Computed values

formula; symmetry; system; theory; remark; result; experimental value
IrCo2GeSi2; P4mm, No. 99; -; PBEsol; -; density of states within about 0.2 eV of the Fermi level 0.676 states/eV per atom; -
TiAlCu2; P4/nmm, No. 129; -; HSE06; -; calculated band gap 0.00 eV; -
GdCuO2; P63/mmc; -3% biaxial strain in the (0001) plane; MACE-MPA-0 (machine-learned potential); without LO-TO splitting; highest zone-center phonon frequency 701 cm⁻¹; -
InAlO3; R-3, No. 148; -; PBEsol; -; calculated band gap 2.58 eV; -
CaZn2In; Fm-3m, No. 225; -; PBEsol; doubtful; mean Fermi velocity 10.30 10⁵ m/s; -
InGa2AlAs4; I-4, No. 82; -; PBEsol; -; formation energy -0.31 eV per atom; -
silicon-III; -; +1.5% axial strain in the [001] direction; GFN1-xTB (tight binding); -; volume 20.3 Å³ per atom; unstrained Si (Ia-3): volume = 18.26 Å³/atom (diffraction)
La2Cu2SbP; P-6m2; on the lattice of La2Pt2SbP; r2SCAN; -; "mean distance to the nearest neighbour 2.774 Å; mean distance from the Cu site to its 3 nearest neighbours 2.548 Å"; -
SrLa2S2F4; I4/mmm, No. 139; -; HISS+SOC; -; "calculated smallest direct gap 3.066 eV; hole mass (harmonic mean over directions) 0.586 m_e; shear modulus (Hill average) 49.80 GPa; Young's modulus (Hill average) 127.0 GPa; elastic constant C11 164.3 GPa; elastic constant C12 56.56 GPa"; -
D03-ordered triiron aluminide; -; (111)-plane biaxial strain: +3.6%, cell clamped out of plane; r2SCAN; -; "density of states within about 0.2 eV of the Fermi level 0.792 states/eV per atom; mean Fermi velocity 3.285 10⁵ m/s; spin polarisation near the Fermi level -58.93 %; largest spin moment on one atom 2.786 μB; energy relative to the unstrained cell 30.11 meV/atom; mean in-plane stress, positive in tension 10.46 GPa"; unstrained Fe3Al (Fm-3m): ordered moment = 1.46 μB (for Fe, Fe II site, average)
Si4C3Ge; Pmm2, No. 25; +2% equibiaxial strain in (001); HSE06; doubtful; energy relative to the unstrained cell 9.616 meV/atom; -
Ga2Al3P4As; Imm2, No. 44; -1.2% equibiaxial strain in (010); LDA; -; "energy relative to the unstrained cell 3.424 meV/atom; mean in-plane stress, positive in tension -2.197 GPa"; -